First-principles data

Calculations on Ag4FeY5 (space group P4/mmm) with HSE06 (remark: doubtful) yield a cell volume per atom of 24.0 Å³/atom.
Calculations on AuPd3Y2 (space group P4mm) (ε_[100] = +1%, uniaxial) with HISS yield a cell volume per atom of 19.7 Å³/atom.
Calculations on Ge2Pb3Sn2 (space group R3m) with r2SCAN yield a cell volume per atom of 34.3 Å³/atom.
With PBEsol, we obtain for Ru3GaGe2 (space group P6/mmm) (P6/mmm order with 30% unlike pairs) a cell volume per atom of 16.5 Å³/atom.
With rVV10, we obtain for SbScSe3 (space group P21/m) (+1.6% (001) biaxial strain) a cell volume per atom of 27.6 Å³/atom.
Calculations on Co2Cu3Mo3 (space group R32) with HSE06 (remark: doubtful: a missing or small moment may come from starting with too little spin, or none) yield a cell volume per atom of 12.9 Å³/atom.
With r2SCAN, we obtain for Sr2Pt3AuGa4 (space group P-4m2) a cell volume per atom of 20.2 Å³/atom.
Calculations on C6H4BrNO (space group P21) with LDA (remark: doubtful: it relaxed to a cell whose proportions differ from the given one's by over 8%) yield a cell volume per atom of 10.2 Å³/atom. Experiment gives it a volume of 11.84 Å³/atom (100 K, diffraction).
Calculations on Mg12Ag2AlGa (space group Cmmm) (-0.5% biaxial strain in the (001) plane) with PBEsol yield a cell volume per atom of 20.4 Å³/atom.
Calculations on B4UW (space group Cmmm) (+2% (001) biaxial strain) with r2SCAN (remark: doubtful) yield a cell volume per atom of 10.9 Å³/atom.
With MACE-MPA-0 (machine-learned potential), we obtain for O8Ta3Zn2 (space group C2/m) a cell volume per atom of 12.5 Å³/atom.
Calculations on CdHfN2 (space group I41/amd) with PET-MAD-S 1.6 (machine-learned potential) yield a cell volume per atom of 12.6 Å³/atom.
Calculations on In3Rh2Ru (space group P4/mmm) with r2SCAN yield a cell volume per atom of 16.5 Å³/atom.
Calculations on AlBa2NbO6 (space group Fm-3m) (+2% (111) biaxial strain) with SevenNet-l3i5+D3(BJ) (machine-learned potential) yield a cell volume per atom of 13.3 Å³/atom.
With r²SCAN+rVV10, we obtain for C2H12F6N6Ti (space group C2/m) a cell volume per atom of 9.3 Å³/atom.
With PBEsol, we obtain for O7Y2Zr2 pyrochlore (ε_[001] = +1.2%, uniaxial) a cell volume per atom of 13.0 Å³/atom.
Calculations on CI4 (space group C2/c) with r²SCAN+D3(BJ) yield a cell volume per atom of 38.5 Å³/atom.
Calculations on ordered HgGeSe0.5S0.5 (space group Pmm2) with PBEsol yield a cell volume per atom of 23.8 Å³/atom.
Calculations on BeSe2Zn (space group Cc) with MACE-MPA-0 (machine-learned potential) yield a cell volume per atom of 20.5 Å³/atom.
With r2SCAN, we obtain for Pt2NiSn (space group P4/mmm) a cell volume per atom of 15.2 Å³/atom.
Calculations on C12H18Cd2Cl4N6Te2 (space group P-1) with HSE06+D3 yield a cell volume per atom of 13.1 Å³/atom.
With PBEsol, we obtain for O2Si (space group Ama2) a cell volume per atom of 15.3 Å³/atom. Measurements on O2Si (P3221) find a volume of 12.58 Å³/atom (298 K, diffraction).
With PBEsol, we obtain for SeTi (space group Pnma) (ε_[001] = -0.8%, uniaxial) a cell volume per atom of 16.8 Å³/atom. In the lab, unstrained SeTi (Pnma) shows a volume of 17.56 Å³/atom (diffraction).
With PBEsol+SOC, we obtain for PbTh (space group Pm-3m) a cell volume per atom of 29.0 Å³/atom. Measurements on PbTh (I41/amd) find a volume of 29.15 Å³/atom (diffraction).